DFT results

1. TiO2-II (Pbcn): the RPA on the bulk modulus (on r²SCAN's orbitals) bulk modulus by the RPA 232 GPa [measured: bulk modulus = 258 GPa (powder)]
2. HgTe (F-43m): the RPA on the bulk modulus (on r²SCAN's orbitals) bulk modulus by the RPA 45 GPa [measured: bulk modulus = 43 GPa (zincblende)]